Task: estimate the PET-OMat-S (machine-learned potential) result for monoclinic Ca4Cu3NiSi8 [C2/m].
Answer: bulk modulus B 69 GPa

Task: estimate the r²SCAN result for R-niobia.
Answer: calculated direct band gap 3.355 eV
Experiment gives Nb2O5 (orthorhombic, Pbam) a band gap of 3.5 eV.

Q: What does PET-OMAD-S (machine-learned potential) give for trigonal In5AlN3As3 [P31m]?
A: The Debye temperature from elastic constants is 235.2 K.

Task: estimate the PBEsol result for As substituting for Bi (As_Bi) in tetragonal Ba2Bi [I4/mmm] (1 in 10).
Answer: substitution energy -0.03 eV

Task: estimate the HSE06 result for the (110) surface of Ti3NSe [Cmcm] (9.2 Å film).
Answer: density of states within about 0.2 eV of the Fermi energy 0.399 states/eV per atom

Task: estimate the SOGGA result for the (100) surface of orthorhombic Zn2NBr [Pna21] (12.4 Å film).
Answer: calculated bandgap energy 1.56 eV
Measurements on bulk Zn2NBr (Pna21) find a band gap of 3.28 eV.

Q: What does PBEsol give for K substituting for Sr (K_Sr) (14-fold site) in hexagonal Sr5Bi3 [P63/mcm] (1 in 20)?
A: The substitution energy is 0.66 eV.

Task: estimate the B3LYP result for a neutral missing Si atom (V_Si) in stishovite (silicon(IV) oxide) (24-atom cell) (remark: doubtful: the moment doesn't fit the electron count, so bands are partly filled on this k-mesh).
Answer: calculated largest E_g near the Fermi energy 6.498 eV, calculated highest occupied to lowest unoccupied eigenvalue gap 0.000 eV, total spin moment m_s of the cell 3.75 μ_B and largest atomic spin magnetic moment 0.516 μ_B
In the lab, undoped SiO2 (P42/mnm) shows an optical gap of 8.75 eV (single crystal, 290 K, optical absorption threshold).

Task: estimate the HSE06 result for the (11-20) surface of delafossite ScCuO2 [R-3m] (6.4 Å film).
Answer: average nearest-neighbor distance ⟨d_NN⟩ 1.869 Å, slab thickness between the outermost nuclei 4.778 Å and closest atom–atom distance 1.823 Å

Task: estimate the r2SCAN+D3(BJ)+SOC result for an ultrathin sheet of monoclinic Bi5SbS3Te6 [Cm] (1 layer).
Answer: hole effective mass m_h* harmonically averaged over directions 0.588 m_e

Task: estimate the r²SCAN result for Cd substituting for Al (site 3 of 4) in GaAl2N2As [P3m1] (1 in 16).
Answer: lattice parameter a 3.382 Å, cell parameter along the c axis 17.11 Å, mean distance between the dopant and its 4 nearest neighbours 2.230 Å and ΔV_atom/V_atom 1.440 %

Q: What does r²SCAN give for FeNi3B2 [C2]?
A: The density of states within about 0.4 eV of the Fermi energy is 0.571 states/eV per atom, the spin polarisation near the Fermi level is -31.63 % and the largest atomic spin magnetic moment is 2.480 μ_B.

Task: estimate the rVV10 result for Sn substituting for In (Sn_In) in rhombohedral silver indium disulfide [R3m] (14.3% Sn).
Answer: calculated highest occupied to lowest unoccupied eigenvalue gap 0.000 eV

Q: What does HISS give for a neutral missing Ag atom (V_Ag) (next to 12 Ag) in cubic RhAg7 [Fm-3m] (32-atom cell)?
A: The density of states within about 0.4 eV of the Fermi energy is 0.288 states/eV per atom.

Q: What does HSE06 give for monoclinic Fe4TeSe3S4 [Cm]?
A: The calculated bandgap energy is 0.83 eV.

Q: What does PBEsol give for Zn substituting for Cu (Zn_Cu) (next to 8 Cu and 4 Rh) in triclinic Rh2Cu5 [P-1] (1 in 20)?
A: The density of states within about 0.4 eV of the Fermi energy is 0.938 states/eV per atom.